DFT results

Experimentally, CuMnO2 (C2/m) has a bulk modulus of 116 GPa (monoclinic distorted delafossite, powder, synchrotron XRD in diamond anvil cell). Within r²SCAN+U, crednerite CuMnO$_2$ is found to have a B$_0$ of 129 GPa.